Computed values

crystal	space group	system	expt.	theory	result
barium zincate (BaZnO2)	P3121	-3% strain along the [1-100] axis, no transverse cell relaxation	-	Hartree-Fock	strain-induced change in total energy 7.754 meV/atom; stress along the uniaxial loading direction (positive for tension) -4.743 GPa
α-PbO2-type germania	Pbcn	-	GeO2 (P42/mnm): volume = 9.22 Å³/atom (diffraction)	TM	mean atomic volume 9.3 Å3/atom
In3GaPAs3	P3m1	-	-	r²SCAN+SOC	mean atomic volume 26.3 Å3/atom
AsIn3NSb	P3m1	uniaxial strain ε = -0.5% along [1-100]	-	r²SCAN	cell parameter a 4.118 angstrom; cell parameter along the c axis 10.49 angstrom; mass density 5.960 g cm⁻³; average nearest-neighbor distance 2.444 angstrom; shortest In–neighbor distance in the first coordination shell 2.162 angstrom; longest In bond length in the first coordination shell 2.742 angstrom
AgSe2Tl	R-3m	+2.4% (11-20) biaxial strain	-	GGA-PBEsol	lowest optical-branch frequency at the BZ center (negative for an imaginary mode) 56.24 1/cm
BaFNiP	P4/nmm	-0.8% (001) biaxial strain	-	GGA-PBEsol	mean atomic volume 18.0 Å3/atom
SSiY2	P4/mmm	-	-	TM	ΔE_f -1.54 eV per atom
As4GeHg2Si	I-4	uniaxial strain ε = +2% along [001]	-	r²SCAN	average lateral strain -0.687 %